{"compound": "Ba4CuNiTi2O12", "space_group": "C2/m, #12", "method": "HSE06", "calculated energy band gap [eV]": 0.5}
{"compound": "SrCa3CdO5", "space_group": "R3m, #160", "method": "r2SCAN", "mass per unit volume [g/cm3]": 4.67, "energy relative to the most stable decomposition products [meV atom⁻¹]": 22, "cohesive energy of the solid [eV atom⁻¹]": 5.10}
{"compound": "Zn3SnAs2Te2", "space_group": "P-4m2, #115", "method": "r²SCAN+rVV10", "net magnetic moment μ [μB per atom]": 0.0}
{"compound": "Ba3Ga2N4", "space_group": "Pnna, #52", "method": "an estimate of Ce³⁺'s light (r²SCAN+U ΔSCF and a learned potential's force constants)", "Ce(III) luminescence Stokes shift (est.) [eV]": 0.18, "est. emission FWHM per band (Ce³⁺ doublet, 300 K) [meV]": 176}
{"compound": "Cu2SiS3", "space_group": "Cmc2_1, #36", "method": "HSE06", "calculated energy band gap [eV]": 2.4, "lab value": "Cu2SiS3 (Cc): band gap 2.56 eV (powder)"}
{"compound": "BaCd2ZnTe4", "space_group": "I-42m, #121", "method": "r²SCAN+rVV10", "cell volume per atom [Å³/atom]": 33}
{"compound": "Hf2TaGe2", "space_group": "P4/mbm, #127", "method": "r2SCAN", "B_0 [GPa]": 165}
{"compound": "Ca2Rh3Si", "space_group": "R-3m", "system": "(10-11) surface", "method": "r2SCAN", "vacuum work function [eV]": 2.6}
{"compound": "TaNi12CuZn2(001)", "space_group": "I4/mmm, #139", "method": "r2SCAN", "γ_surf [J/m²]": 2.4}
{"compound": "KCaSb", "space_group": "P4/nmm, #129", "method": "r²SCAN+rVV10", "modulus of rigidity (G) [GPa]": 11, "elastic modulus (E) [GPa]": 27}
{"compound": "LaNiO3", "space_group": "P21/m", "method": "r2SCAN", "B_0 [GPa]": 157, "lab value": "LaNiO3 (R-3c): bulk modulus 188 GPa (powder, room-temperature measurement)"}
{"compound": "SrRhGe3", "space_group": "P4/nmm", "system": "(102) surface", "method": "r2SCAN", "γ_surf [J/m²]": 0.5}
{"compound": "TaSbO4", "space_group": "Pbcn, #60", "method": "r2SCAN", "cell volume per atom [Å³/atom]": 14, "lab value": "TaSbO4 (Pnna): volume 13.37 Å³/atom (diffraction)"}
{"compound": "BaGe3SiO9", "space_group": "P3, #143", "method": "HSE06", "calculated min. direct gap [eV]": 5.39, "calculated E_g^SOC [eV]": 5.39, "mass per unit volume [g/cm3]": 4.82, "energy relative to the most stable decomposition products [meV atom⁻¹]": 9}
{"compound": "LiPb3SiSe4Cl3", "space_group": "P63", "method": "HSE06", "net magnetic moment μ [μB per atom]": 0.0}
{"compound": "Li2CuO2", "space_group": "Immm, #71", "method": "r²SCAN+U", "mass per unit volume [g/cm3]": 3.74, "energy relative to the most stable decomposition products [meV atom⁻¹]": -48, "lab value": "density 3.68 g/cm³ (single crystal, X-ray diffraction)"}
{"compound": "MoZn4In7Sn4Sb15I", "space_group": "P1, #1", "method": "r²SCAN+rVV10", "cell volume per atom [Å³/atom]": 32}
{"compound": "K3Pd8Hg", "space_group": "R3m, #160", "method": "r2SCAN", "cell volume per atom [Å³/atom]": 20}
{"compound": "ThOs2P2", "space_group": "P3_221, #154", "method": "r²SCAN+rVV10", "cell volume per atom [Å³/atom]": 18}
{"compound": "Cu3PSe3S", "space_group": "Cm", "method": "HSE06", "cell volume per atom [Å³/atom]": 20}
{"compound": "NiGe", "space_group": "P2_13, #198", "method": "r2SCAN", "calculated energy band gap [eV]": 0.0}
{"compound": "Ca2PdSn(SO4)6", "space_group": "R3, #146", "method": "r²SCANh", "E_form [eV atom⁻¹]": -1.7}
{"compound": "Li2CaSiS4", "space_group": "I-42m, #121", "method": "HSE06", "calculated min. direct gap [eV]": 3.70}
{"compound": "GdBi10CrGe12Te36", "space_group": "C2, #5", "method": "HSE06", "calculated energy band gap [eV]": 0.9}